Computed values

Crystal  Symmetry  Case  experiment  Method  Remark  Result
Co₁₁Tb₃B₄  P6/mmm  -  a = 5.058 Å (Ce3Co11B4 type, 298 K)  PBE  -  unit cell dimension a 5.038 Å; lattice parameter c 9.725 Å
wurtzite magnesium telluride  -  +0.5% biaxial strain in the (0001) plane  unstrained MgTe (P63mc): volume = 32.42 Å³/atom (diffraction)  PET-OMat-S (machine-learned potential)  -  mean atomic volume 34.7 Å^3/atom
Zr₂VCN₂  I4mm  -  -  MACE-MPA-0 (machine-learned potential)  -  G_VRH 133.7 GPa; polycrystalline Young's modulus (Hill) 336.7 GPa; C11 415.4 GPa; C12 148.1 GPa; C13 125.5 GPa; C33 471.8 GPa
PtIr2Al6  Pmmm  +1% biaxial strain in the (001) plane  -  PBEsol  -  unit cell dimension a 2.833 Å; cell length b 4.308 Å; lattice parameter c 12.76 Å; D_calc 7.905 g/cm^3; average nearest-neighbour interatomic distance 2.557 Å; shortest Pt–neighbor distance in the first coordination shell 2.578 Å
ZnCd₅S₆  R3  -2% biaxial strain in the (0001) plane  -  Stillinger-Weber (force field)  -  mean atomic volume 23.3 Å^3/atom
WNbSi₄  C2/m  -0.75% uniaxial strain along [010]  -  PET-OMAD-S (machine-learned potential)  -  E(ε) − E(0) 0.589 meV per atom; uniaxial tensile stress (negative in compression) -1.856 GPa
NbMoHf₂N₄  P-6m2  -  -  PBEsol  -  formation enthalpy -1.33 eV per atom
TiZrHf₂O₈  Pmm2  -  -  r2SCAN  -  mean atomic volume 10.8 Å^3/atom
3C-silicon carbide  F-43m  -  volume = 10.35 Å³/atom (diffraction)  PET-OMAD-S (machine-learned potential)  -  mean atomic volume 10.3 Å^3/atom
In6TeS2Se3  -  sheet, +1.2% biaxial strain in its plane  -  LDA  -  EA 4.87 eV
cubic perovskite cesium tin triiodide  -  +1.2% uniaxial strain along [111]  unstrained CsSnI3 (Pnma): volume = 43.59 Å³/atom (300 K, diffraction)  MACE-MPA-0 (machine-learned potential)  -  mean atomic volume 49.8 Å^3/atom
VRhCd2  Fm-3m  -  -  PBE  doubtful  D_calc 9.303 g/cm^3; average nearest-neighbour interatomic distance 2.800 Å; unit cell dimension a 6.466 Å; average of the 8 shortest interatomic distances from the V site 2.800 Å
LiMgAs  Pnma  -  -  PBEsol  -  mean atomic volume 19.6 Å^3/atom
Cs2AgSbI6  P4/mmm  +2.4% biaxial strain in the (100) plane  -  PBEsol  -  mean atomic volume 43.5 Å^3/atom
HfTaGa4  Pmmm  -  -  PBE  -  mean atomic volume 17.5 Å^3/atom
manganese aluminum  Pm-3m  -  -  PBE  -  total magnetic moment per atom 0.94 Bohr magnetons per atom
PtVSi  F-43m  -  -  LDA  -  theoretical Eg 0.00 eV
InFe₆Ge₆  P6/mmm  -  -  PBE  -  formation enthalpy -0.01 eV per atom
In₂SbAs  P-4m2  -1.5% uniaxial strain along [001]  -  MACE-MPA-0 (machine-learned potential)  -  E(ε) − E(0) 0.648 meV per atom; uniaxial tensile stress (negative in compression) -0.412 GPa
Cu₃Co  Pmmm  +3% biaxial strain in the (001) plane  -  PBEsol  -  distance from copper to the furthest atom in its first coordination sphere 2.567 Å; relative change in the (001) interplanar spacing -2.062 %
SnHfPb₂O₆  P4/mmm  -  -  WC  doubtful: it includes the strain energy of another functional's geometry  formation enthalpy -1.98 eV per atom
Ge₃Si₅  Amm2  +4.5% biaxial strain in the (001) plane  -  PBEsol  -  mean atomic volume 22.0 Å^3/atom
PbAg₂AsI  P3m1  -0.75% biaxial strain in the (0001) plane  -  PBEsol  -  lowest zone-center optical phonon frequency (negative if imaginary) 32.66 cm-1
Cd₄SSeTe₂  P3m1  +1% uniaxial strain along [0001]  -  Stillinger-Weber (force field)  -  E(ε) − E(0) 0.697 meV per atom; uniaxial tensile stress (negative in compression) 0.744 GPa
Bi₅Sb₃Se₁₂  Pm  -  -  r2SCAN  -  theoretical lowest direct band-gap energy E_dir 1.165 eV
KCr4Mn3O12  Im-3  -  -  PBE+U  -  formation enthalpy -2.09 eV per atom
zinc metastannate  C2/m  -2% uniaxial strain along [010]  -  rigid-ion Morse (force field)  -  E(ε) − E(0) 3.759 meV per atom; uniaxial tensile stress (negative in compression) -5.008 GPa
layered perovskite potassium tetrafluoromanganate(II)  -  -  ordered moment = 4.5 μB (tetragonal, for Mn, neutron diffraction)  LDA  -  largest local magnetic moment (spin contribution) 4.843 μB
Sn₂S₃Se  P3m1  -  -  r2SCAN+D3(BJ)  -  D_calc 4.869 g/cm^3; average nearest-neighbour interatomic distance 2.639 Å; unit cell dimension a 3.617 Å; lattice parameter c 12.42 Å; average of the 6 shortest interatomic distances from the Sn site 2.648 Å
PdPtNb₆  P4/mmm  on the lattice of W6PtPd  -  PBEsol  -  density of electronic states g(E) within roughly 0.2 eV on either side of the Fermi level 1.172 states/eV per atom
W₂Se₃Te  P3m1  -0.5% biaxial strain in the (0001) plane  -  rev-vdW-DF2  -  relative change in the (0001) interplanar spacing 0.240 %
Sc₂LaS₄Cl  P4/mmm  -  -  PET-MAD-S 1.6 (machine-learned potential)  -  formation enthalpy -2.23 eV per atom